Computed values

| compound | symmetry | system | theory | result | lab value |
|---|---|---|---|---|---|
| PdPt6B3 | P1 | - | r2SCAN | absorption of a small sphere in water (400 to 700 nm) 14 μm²/μm³; absorption of a small sphere in water (700 to 1350 nm) 4.7 μm²/μm³ | - |
| Hf2CuAs3 | P-4m2 | - | HSE06 | calculated band gap 0.00 eV | - |
| rubidium palladium telluride (Rb₂PdTe₂) | Immm | - | r2SCAN+rVV10 shifted to the HSE06 gap | refractive index at 589 nm (along a) 4.41; refractive index at 589 nm (along b) 3.20; refractive index at 589 nm (along c) 2.20 | - |
| RbFr₂SbBr₆ | Fm-3m | Mössbauer signal from 121Sb nuclei | r2SCAN+rVV10 | isomer shift against InSb (Sb) -10.06 mm/s; quadrupole coupling (Sb) 0.00 mm/s | - |
| Tl2Y2PaS6 | C2/m | - | r2SCAN+rVV10 | other spins edge below the valence band top 1.60 eV; other spins edge above the conduction band bottom 0.14 eV | - |
| C₁₆H₁₀I₂O₂ | C2/c | - | r2SCAN+rVV10 | electrons per atom (filled shells, C 2p) 2.7; band centre from the valence band top (filled shells, C 2p) -4.46 eV; electrons per atom (filled shells, H 1s) 0.7; band centre from the valence band top (filled shells, H 1s) -5.36 eV; electrons per atom (filled shells, O 2p) 4.5; band centre from the valence band top (filled shells, O 2p) -3.46 eV | - |
| Cu₂LaGeSi | I4mm | - | r2SCAN | states at the Fermi level per eV per atom of its element (La 5d) 0.39; states at the Fermi level per eV per atom of its element (La 4f) 0.083; states at the Fermi level per eV per atom of its element (Cu 3d) 0.10; states at the Fermi level per eV per atom of its element (Ge 4s) 0.023; states at the Fermi level per eV per atom of its element (Ge 4p) 0.30; states at the Fermi level per eV per atom of its element (Si 3p) 0.28 | - |
| Sr3Ni2Ge4 | C2/m | - | r2SCAN | wavelength (dip in reflectance) 470 nm; reflectance (dip in reflectance) 36 % | - |
| actinium rhodium platinum bromide (Ac₄RhPtBr₂) | P2/m | - | r2SCAN+rVV10 | electrons per atom (filled shells, Ac 6d) 2.0; band centre from the Fermi level (filled shells, Ac 6d) -2.64 eV; electrons per atom (filled shells, Ac 5f) 0.3; band centre from the Fermi level (filled shells, Ac 5f) -3.07 eV; electrons per atom (filled shells, Rh 4d) 8.3; band centre from the Fermi level (filled shells, Rh 4d) -2.80 eV | - |
| zinc nickel platinum oxide (ZnNiPt₂O₆) | Cmmm | - | r2SCAN+U | bulk modulus 228 GPa | - |
| InZr₄C₂S | P-6m2 | - | r2SCAN | electrons per atom (filled shells, Zr 4d) 2.9; band centre from the Fermi level (filled shells, Zr 4d) -2.92 eV; electrons per atom (filled shells, In 5s) 1.2; band centre from the Fermi level (filled shells, In 5s) -5.17 eV; electrons per atom (filled shells, In 5p) 2.2; band centre from the Fermi level (filled shells, In 5p) -2.13 eV | - |
| ZrSr₂GeS₅ | Cmc2₁ | - | r2SCAN | field gradient Vzz (Zr) -9.90 ×10²¹ V/m²; field gradient's asymmetry (Zr) 0.40; quadrupole coupling size (Zr) 42.1 MHz; highest NQR line (Zr) 12.3 MHz; field gradient Vzz (Ge) -5.19 ×10²¹ V/m²; field gradient's asymmetry (Ge) 0.94 | - |
| LiMnCrF6 | P-31c | - | r2SCAN+U | formation energy -3.02 eV per atom | - |
| trirutile-type manganese antimonate | - | - | r2SCAN+U | energy above hull 9 meV/atom; density 6.21 g/cm³; formation energy with spin-orbit coupling -1.773 eV/atom | - |
| FeBa₂TeO₆ | C2/m | - | r2SCAN+U | electrons per atom (filled shells, Ba 5p) 5.9; band centre from the valence band top (filled shells, Ba 5p) -12.23 eV; electrons per atom (filled shells, Fe 3d) 6.2; band centre from the valence band top (filled shells, Fe 3d) -3.60 eV; electrons per atom (filled shells, Te 5s) 0.7; band centre from the valence band top (filled shells, Te 5s) -10.56 eV | - |
| intermetallic HfTaMnFe | F-43m | - | r2SCAN | interband ε2 (3 eV) 29; interband ε2 (5 eV) 12 | - |
| intermetallic Y₃PtAl₅ | P-62m | - | r2SCAN | plasma frequency 3.01 eV; rms Fermi velocity 5.13 ×10⁵ m/s; resistivity times mean free path 29.1 ×10⁻¹⁶ Ω m²; lowest plasma frequency 2.98 eV; highest plasma frequency 3.08 eV; resistivity times mean free path along best axis 26.4 ×10⁻¹⁶ Ω m² | - |
| Tl2BaPuCl8 | P2/m | - | r2SCAN+rVV10 shifted to the HSE06 gap | calculated onset above band gap 0.16 eV; onset of direct absorption at 10 per μm 4.88 eV; direct absorption at 589 nm 3.9 per μm; efficiency of an ideal solar cell 0.5 μm thick by direct absorption 25.2 % | - |
| orthorhombic VSr₂O₄ | - | - | r2SCAN+U | bulk modulus 77 GPa | VSr2O4 (I4/mmm): bulk modulus 135 GPa (powder, Vinet fit) |
| cesium palladium hydride (Cs₂PdH₄) | P4₂/mnm | - | r2SCAN+rVV10 | field gradient Vzz (Cs) 4.26 ×10²¹ V/m²; field gradient's asymmetry (Cs) 0.00; quadrupole coupling size (Cs) 0.353 MHz; highest NQR line (Cs) 0.076 MHz | - |
| KSnBr3 | Cmcm | - | r2SCAN | r2SCAN gap without the coupling 2.35 eV | - |
| RbCuRuF6 | C2/c | - | r2SCAN shifted to the HSE06 gap | calculated onset above band gap 0.04 eV; onset of direct absorption at 10 per μm 2.43 eV; direct absorption at 589 nm 0.00 per μm; efficiency of an ideal solar cell 0.5 μm thick by direct absorption 13.0 % | - |
| rubidium sodium mercury fluoride (Rb₄NaHg₃F₁₂) | Im-3m | - | r2SCAN | bulk modulus 48 GPa | - |
| intermetallic MoNiPt₂ | I4/mmm | - | r2SCAN | magnetic moment 0.09 μB per atom | - |